DFT results

1. B4N3P in P3m1: PET-OMat-S (machine-learned potential) elastic stiffness constant C$_{44}$ 217.8 GPa
2. HgZnS2 in P3m1: MACE-MPA-0+D3(BJ) (machine-learned potential) elastic stiffness constant C$_{44}$ 14.80 GPa, ν$_{H}$ 0.369, longitudinal sound velocity v$_{l}$ (polycrystalline) 3.804 km/s, polycrystalline transverse sound velocity 1.735 km/s, Debye temperature derived from elastic moduli 206.0 K
3. Pd: DFT (LDA) elastic stiffness constant C$_{44}$ 87.47 GPa, ν$_{H}$ 0.386, longitudinal sound velocity v$_{l}$ (polycrystalline) 5.000 km/s, polycrystalline transverse sound velocity 2.153 km/s, Debye temperature derived from elastic moduli 299.5 K; vs experimental value: C44 = 71.2 GPa (single crystal), Poisson's ratio = 0.393 (polycrystal, 291 K, pure, cast), longitudinal speed of sound = 4540 m/s (fcc, 293 K), transverse speed of sound = 1900 m/s (fcc), Debye temperature = 275 K (from elastic constants, elastic constants extrapolated to 0 K)
4. L10 CoPt in P4/mmm: SevenNet-0 (machine-learned potential) elastic stiffness constant C$_{44}$ 95.48 GPa, ν$_{H}$ 0.353, longitudinal sound velocity v$_{l}$ (polycrystalline) 4.431 km/s, polycrystalline transverse sound velocity 2.111 km/s, Debye temperature derived from elastic moduli 296.2 K
5. cristobalite-like BPO$_{4}$: PET-OMat-S (machine-learned potential) elastic stiffness constant C$_{44}$ 81.26 GPa, ν$_{H}$ 0.090, longitudinal sound velocity v$_{l}$ (polycrystalline) 7.527 km/s, polycrystalline transverse sound velocity 5.053 km/s, Debye temperature derived from elastic moduli 739.0 K
6. ordered SnS$_{0.5}$Se$_{0.5}$ in P4/mmm, keeping the Cd$_{2}$SSe lattice: DFT (PBEsol) elastic stiffness constant C$_{44}$ 2.01 GPa
7. InB4N4P in R3m: PET-OMat-S (machine-learned potential) elastic stiffness constant C$_{44}$ 4.96 GPa
8. Hg$_{4}$SSe$_{2}$Te in P3m1: DFT (PBEsol) elastic stiffness constant C$_{44}$ 11.44 GPa, ν$_{H}$ 0.376, longitudinal sound velocity v$_{l}$ (polycrystalline) 2.910 km/s, polycrystalline transverse sound velocity 1.299 km/s, Debye temperature derived from elastic moduli 141.6 K
9. ScGa$_{2}$AlO$_{6}$ in R3: MACE-MPA-0 (machine-learned potential) elastic stiffness constant C$_{44}$ 78.51 GPa, ν$_{H}$ 0.300, longitudinal sound velocity v$_{l}$ (polycrystalline) 7.748 km/s, polycrystalline transverse sound velocity 4.140 km/s, Debye temperature derived from elastic moduli 637.1 K
10. MgAg2Cd in Fm-3m: DFT (PBEsol) elastic stiffness constant C$_{44}$ 58.34 GPa, ν$_{H}$ 0.369
11. Sn2CGe in P3m1: PET-MAD-S 1.6 (machine-learned potential) elastic stiffness constant C$_{44}$ 31.95 GPa
12. PtCu$_{2}$Al$_{2}$ in R3m: SevenNet-l3i5 (machine-learned potential) elastic stiffness constant C$_{44}$ 48.75 GPa, ν$_{H}$ 0.354, longitudinal sound velocity v$_{l}$ (polycrystalline) 4.909 km/s, polycrystalline transverse sound velocity 2.336 km/s, Debye temperature derived from elastic moduli 323.9 K